Relaxed structures from a DFT study of Bi on Hf's site in HfS2 (P-3m1)

They can include metastable forms and reference structures, such as a clean host or a free molecule. Learned potentials proposed many of the starting structures, and made any amorphous part.

A periodic cell (BiHf17S36, charge -1), relaxed in r2SCAN+rVV10 with forces of up to 0.14 eV/Å left:
54
Lattice="10.8913 0 0 5.4457 9.4321 0 0 0 11.7602" pbc="T T T"
Bi 0.002 0.002 0.035
Hf 3.653 0.005 0.018
Hf 9.084 3.133 0.015
Hf 1.829 3.154 0.02
Hf 5.458 3.152 0.03
Hf 7.26 6.305 0.009
Hf 10.878 6.277 0.004
Hf 14.51 6.284 0.003
Hf 12.69 9.428 0.005
S 9.069 5.237 1.434
S 12.693 5.255 1.444
S 10.897 8.36 1.444
S 3.65 2.106 1.471
S 7.265 2.092 1.466
S 10.905 2.284 1.522
S 5.446 5.252 1.46
S 7.43 8.308 1.517
S 14.365 8.299 1.496
S 1.816 1.048 4.463
S 5.447 1.047 4.457
S 9.076 1.048 4.461
S 3.628 4.193 4.457
S 7.263 4.192 4.457
S 10.892 4.195 4.471
S 5.447 7.337 4.461
S 9.08 7.334 4.472
S 12.706 7.335 4.469
Hf 3.633 0.003 5.896
Hf 7.26 0.002 5.894
Hf 10.89 0 5.895
Hf 1.817 3.143 5.896
Hf 5.445 3.144 5.885
Hf 9.074 3.143 5.896
Hf 3.633 6.286 5.894
Hf 7.259 6.284 5.894
Hf 10.893 6.289 5.907
S 3.636 2.099 7.325
S 7.254 2.099 7.322
S 10.891 2.096 7.327
S 5.445 5.232 7.323
S 9.073 5.237 7.331
S 12.712 5.237 7.331
S 7.262 8.383 7.324
S 10.892 8.389 7.331
S 14.52 8.382 7.325
S 1.959 1.127 10.302
S 5.443 1.073 10.339
S 8.925 1.123 10.281
S 3.648 4.179 10.343
S 10.897 4.183 10.322
S 5.438 7.165 10.277
S 9.079 7.345 10.319
S 12.685 7.327 10.316
S 7.27 4.197 10.357

A periodic cell (BiHf17S36, atomic moments summing to 0.7 μB), relaxed in r2SCAN+rVV10 with forces of up to 0.16 eV/Å left:
54
Lattice="10.8913 0 0 5.4457 9.4321 0 0 0 11.7602" pbc="T T T"
Bi 0.003 0.001 0.029
Hf 9.066 3.162 0.006
Hf 7.271 6.269 0.018
Hf 14.501 6.259 0.038
Hf 12.667 9.427 0.03
Hf 5.43 3.133 0.059
S 9.099 5.25 1.44
S 3.61 2.083 1.458
S 7.264 2.095 1.459
S 10.899 2.236 1.5
S 5.449 5.237 1.466
S 12.688 5.239 1.452
S 7.384 8.323 1.504
S 14.408 8.32 1.508
S 10.884 8.362 1.457
S 1.815 1.049 4.462
S 5.445 1.043 4.464
S 9.079 1.049 4.465
S 3.626 4.197 4.464
S 7.266 4.197 4.465
S 10.893 4.197 4.465
S 5.447 7.338 4.462
S 9.082 7.335 4.463
S 12.701 7.334 4.463
Hf 0.002 -0.001 5.896
Hf 5.446 3.144 5.887
Hf 9.08 3.143 5.896
Hf 12.703 3.142 5.896
Hf 7.264 6.295 5.895
Hf 10.891 6.289 5.903
Hf 14.52 6.295 5.894
Hf 9.072 9.429 5.896
Hf 12.71 9.428 5.895
S 3.632 2.095 7.323
S 7.261 2.095 7.323
S 10.891 2.093 7.33
S 5.446 5.242 7.32
S 9.074 5.239 7.329
S 12.709 5.238 7.329
S 7.259 8.384 7.331
S 10.891 8.386 7.329
S 14.525 8.385 7.331
S 1.925 1.11 10.286
S 5.457 1.073 10.332
S 8.965 1.104 10.29
S 3.653 4.195 10.335
S 7.241 4.184 10.345
S 10.89 4.197 10.324
S 5.44 7.21 10.293
S 9.075 7.337 10.329
S 12.732 7.349 10.329
Hf 1.841 3.173 11.747
Hf 10.911 6.304 11.732
Hf 3.673 0.006 11.755

A periodic cell (BiHf35S72, charge -1), relaxed in r2SCAN+rVV10:
108
Lattice="10.8913 -6.2881 -5.8801 0 12.5762 -5.8801 10.8913 6.2881 5.8801" pbc="T T T"
S 10.893 -2.073 -7.324
S 9.071 1.063 -7.323
S 12.713 1.063 -7.323
S 7.26 4.193 -7.319
S 10.892 4.197 -7.321
S 14.525 4.193 -7.319
S 5.456 7.326 -7.322
S 9.08 7.336 -7.321
S 12.705 7.336 -7.321
S 16.329 7.327 -7.323
S 3.649 10.471 -7.323
S 7.276 10.48 -7.321
S 10.893 10.484 -7.319
S 14.509 10.48 -7.322
S 18.136 10.471 -7.323
Hf 9.067 -3.124 -5.883
Hf 7.26 0.004 -5.882
Hf 10.892 0.013 -5.891
Hf 5.447 3.146 -5.882
Hf 9.075 3.148 -5.887
Hf 12.71 3.149 -5.887
Hf 3.634 6.287 -5.881
Hf 7.264 6.286 -5.886
Hf 10.892 6.289 -5.889
Hf 14.521 6.286 -5.887
Hf 1.827 9.415 -5.88
Hf 5.457 9.428 -5.89
Hf 9.081 9.433 -5.886
Hf 12.704 9.433 -5.886
Hf 16.328 9.428 -5.891
S 9.066 -0.997 -4.452
S 12.719 -0.996 -4.452
S 10.893 2.111 -4.454
S 9.081 5.243 -4.451
S 12.704 5.244 -4.451
S 7.274 8.379 -4.453
S 10.893 8.381 -4.451
S 14.512 8.379 -4.453
S 18.115 8.351 -4.45
S 5.496 11.515 -4.451
S 16.289 11.515 -4.451
S 10.893 -3.981 -4.397
S 7.262 2.112 -4.45
S 14.523 2.112 -4.45
S 5.46 5.234 -4.449
S 16.325 5.234 -4.449
S 3.669 8.351 -4.45
S 1.998 11.426 -4.396
S 19.787 11.425 -4.397
S 9.09 11.523 -4.449
S 12.695 11.523 -4.45
S 1.997 1.153 -1.485
S 19.789 1.153 -1.486
S 10.892 16.562 -1.485
S 5.496 1.064 -1.432
S 9.09 1.057 -1.434
S 12.695 1.057 -1.434
S 16.289 1.064 -1.432
S 3.67 4.229 -1.433
S 7.273 4.2 -1.43
S 10.892 4.199 -1.433
S 14.512 4.2 -1.431
S 18.116 4.228 -1.433
S 5.46 7.345 -1.434
S 9.081 7.336 -1.432
S 12.704 7.336 -1.432
S 16.325 7.345 -1.434
S 7.262 10.467 -1.434
S 10.893 10.469 -1.43
S 14.523 10.468 -1.434
S 9.066 13.576 -1.431
S 12.719 13.576 -1.431
Bi 0.001 0.002 0.001
Hf 3.654 0.002 -0.001
Hf 7.267 0.002 -0.001
Hf 10.893 0.002 -0.002
Hf 14.519 0.001 -0.002
Hf 18.131 0.002 -0.002
Hf 9.081 3.146 0.002
Hf 12.704 3.146 0.002
Hf 1.828 3.165 -0.003
Hf 5.457 3.151 0.008
Hf 16.329 3.151 0.007
Hf 3.634 6.293 -0.002
Hf 7.264 6.293 0.003
Hf 10.893 6.29 0.006
Hf 14.521 6.293 0.003
Hf 5.447 9.434 -0.002
Hf 9.075 9.431 0.003
Hf 12.71 9.431 0.003
Hf 7.26 12.575 -0.002
Hf 10.893 12.566 0.009
Hf 9.066 15.702 0
S 3.649 2.108 1.44
S 7.277 2.1 1.439
S 10.893 2.096 1.435
S 14.509 2.1 1.438
S 18.136 2.108 1.439
S 9.081 5.243 1.437
S 12.705 5.243 1.437
S 5.456 5.253 1.439
S 16.329 5.253 1.439
S 7.26 8.387 1.436
S 10.893 8.383 1.438
S 14.525 8.387 1.435
S 9.072 11.517 1.439
S 12.714 11.516 1.44
S 10.893 14.653 1.441

A periodic cell (BiHf17S36, charge -1), relaxed in HSE06:
54
Lattice="10.8913 0 0 5.4457 9.4321 0 0 0 11.7602" pbc="T T T"
Bi 0.003 0.002 0.027
Hf 3.663 0.008 0.019
Hf 9.083 3.133 0.016
Hf 1.832 3.155 0.021
Hf 5.46 3.154 0.022
Hf 7.26 6.303 0.011
Hf 10.877 6.277 0.01
Hf 14.507 6.28 0.005
Hf 12.677 9.427 0.007
S 9.069 5.236 1.435
S 12.691 5.254 1.448
S 3.656 2.109 1.466
S 7.262 2.092 1.462
S 10.907 2.278 1.507
S 5.445 5.249 1.457
S 7.429 8.315 1.499
S 14.368 8.305 1.479
S 10.895 8.353 1.456
S 1.816 1.048 4.467
S 5.446 1.048 4.461
S 9.076 1.049 4.464
S 3.629 4.192 4.462
S 7.263 4.191 4.461
S 10.892 4.193 4.471
S 5.447 7.337 4.465
S 9.078 7.336 4.472
S 12.706 7.336 4.469
Hf 3.633 0.003 5.896
Hf 7.26 0.002 5.894
Hf 10.891 0.001 5.894
Hf 1.817 3.144 5.896
Hf 5.446 3.144 5.888
Hf 9.074 3.143 5.896
Hf 3.633 6.286 5.894
Hf 7.26 6.285 5.894
Hf 10.893 6.288 5.903
S 3.635 2.098 7.324
S 7.257 2.098 7.322
S 10.891 2.097 7.324
S 5.445 5.235 7.322
S 9.074 5.238 7.327
S 12.711 5.238 7.327
S 7.262 8.383 7.322
S 10.893 8.387 7.327
S 14.52 8.382 7.322
S 1.964 1.126 10.314
S 5.444 1.081 10.331
S 8.919 1.118 10.296
S 3.649 4.179 10.341
S 10.897 4.186 10.328
S 5.435 7.164 10.289
S 9.081 7.344 10.325
S 12.681 7.325 10.323
S 7.271 4.197 10.356

A periodic cell (BiHf17S36, net moment 1 μB), relaxed in HSE06:
54
Lattice="10.8913 0 0 5.4457 9.4321 0 0 0 11.7602" pbc="T T T"
Bi 0.001 0 0.025
Hf 9.065 3.161 0.008
Hf 7.274 6.272 0.018
Hf 14.498 6.264 0.043
Hf 12.669 9.426 0.037
Hf 5.443 3.143 0.06
S 9.091 5.245 1.441
S 12.681 5.238 1.447
S 10.88 8.357 1.45
S 3.623 2.092 1.452
S 7.266 2.098 1.465
S 10.901 2.229 1.485
S 5.45 5.244 1.468
S 7.382 8.33 1.487
S 14.412 8.325 1.498
S 1.815 1.048 4.464
S 5.446 1.044 4.465
S 9.078 1.048 4.465
S 3.628 4.195 4.466
S 7.263 4.195 4.466
S 10.893 4.195 4.463
S 5.447 7.337 4.464
S 9.08 7.336 4.462
S 12.703 7.335 4.46
Hf 0.002 -0.001 5.896
Hf 5.446 3.143 5.891
Hf 9.08 3.143 5.895
Hf 12.704 3.142 5.896
Hf 7.263 6.294 5.895
Hf 10.892 6.289 5.898
Hf 14.52 6.294 5.894
Hf 9.073 9.429 5.896
Hf 12.71 9.427 5.894
S 3.63 2.095 7.326
S 7.262 2.094 7.323
S 10.891 2.094 7.328
S 5.445 5.243 7.322
S 9.076 5.241 7.326
S 12.707 5.24 7.326
S 7.26 8.385 7.33
S 10.891 8.385 7.327
S 14.524 8.386 7.329
S 1.923 1.105 10.296
S 5.461 1.077 10.339
S 8.965 1.1 10.307
S 3.66 4.196 10.341
S 7.248 4.188 10.346
S 10.889 4.19 10.321
S 5.439 7.211 10.308
S 9.074 7.335 10.323
S 12.718 7.342 10.336
Hf 3.671 0.007 11.75
Hf 1.842 3.169 11.744
Hf 10.898 6.292 11.731

A periodic cell (BiHf17S36, charge -1), relaxed in DD-RSH-CAM:
54
Lattice="10.8913 0 0 5.4457 9.4321 0 0 0 11.7602" pbc="T T T"
Bi 0.003 0.002 0.027
Hf 3.666 0.009 0.019
Hf 9.082 3.133 0.016
Hf 1.835 3.156 0.022
Hf 5.46 3.154 0.021
Hf 7.26 6.302 0.011
Hf 10.879 6.278 0.011
Hf 14.505 6.278 0.004
Hf 12.674 9.426 0.006
S 9.069 5.237 1.438
S 3.657 2.11 1.471
S 7.261 2.091 1.465
S 10.908 2.277 1.509
S 5.444 5.249 1.46
S 12.691 5.255 1.453
S 7.429 8.316 1.5
S 14.369 8.306 1.479
S 10.896 8.352 1.462
S 1.816 1.048 4.463
S 5.446 1.047 4.458
S 9.076 1.048 4.46
S 3.629 4.192 4.459
S 7.263 4.192 4.458
S 10.892 4.193 4.467
S 5.447 7.337 4.461
S 9.078 7.336 4.466
S 12.706 7.336 4.464
Hf -0.001 0 5.894
Hf 3.632 0.002 5.896
Hf 7.261 0.002 5.894
Hf 1.817 3.143 5.896
Hf 5.446 3.144 5.888
Hf 9.075 3.143 5.896
Hf 3.633 6.287 5.894
Hf 7.26 6.286 5.894
Hf 10.892 6.288 5.902
S 3.634 2.098 7.328
S 7.257 2.097 7.327
S 10.891 2.096 7.329
S 5.446 5.236 7.326
S 9.074 5.238 7.33
S 12.71 5.238 7.33
S 7.262 8.383 7.327
S 10.893 8.387 7.33
S 14.521 8.383 7.326
S 1.963 1.125 10.314
S 5.444 1.082 10.325
S 8.92 1.115 10.294
S 3.65 4.179 10.335
S 10.898 4.186 10.326
S 5.433 7.166 10.287
S 9.081 7.344 10.323
S 12.681 7.324 10.318
S 7.27 4.197 10.352

A periodic cell (BiHf17S36, net moment 1 μB), relaxed in DD-RSH-CAM:
54
Lattice="10.8913 0 0 5.4457 9.4321 0 0 0 11.7602" pbc="T T T"
Bi 0.001 0 0.025
Hf 9.066 3.16 0.008
Hf 7.274 6.272 0.018
Hf 14.499 6.265 0.042
Hf 12.67 9.427 0.036
Hf 5.445 3.144 0.06
S 9.09 5.245 1.445
S 12.681 5.238 1.45
S 3.624 2.092 1.455
S 7.267 2.098 1.47
S 10.901 2.225 1.488
S 5.451 5.246 1.472
S 7.378 8.332 1.489
S 14.417 8.328 1.5
S 10.88 8.357 1.452
S 1.815 1.048 4.46
S 5.446 1.045 4.461
S 9.077 1.048 4.461
S 3.628 4.194 4.462
S 7.263 4.194 4.462
S 10.893 4.194 4.459
S 5.446 7.337 4.46
S 9.079 7.337 4.458
S 12.704 7.335 4.456
Hf 0.001 -0.001 5.896
Hf 1.813 3.142 5.896
Hf 5.445 3.143 5.892
Hf 9.08 3.143 5.895
Hf 7.263 6.294 5.895
Hf 10.892 6.289 5.897
Hf 14.52 6.293 5.894
Hf 9.073 9.43 5.896
Hf 12.709 9.428 5.894
S 3.63 2.095 7.331
S 7.262 2.094 7.328
S 10.892 2.094 7.331
S 5.445 5.243 7.327
S 9.077 5.241 7.33
S 12.708 5.24 7.33
S 7.261 8.386 7.333
S 10.892 8.385 7.331
S 14.524 8.385 7.332
S 1.918 1.102 10.294
S 5.46 1.077 10.336
S 8.969 1.097 10.304
S 3.66 4.195 10.338
S 7.249 4.189 10.342
S 10.889 4.188 10.316
S 5.439 7.215 10.305
S 9.072 7.336 10.319
S 12.716 7.341 10.333
Hf 1.842 3.168 11.744
Hf 10.896 6.29 11.731
Hf 3.67 0.007 11.75
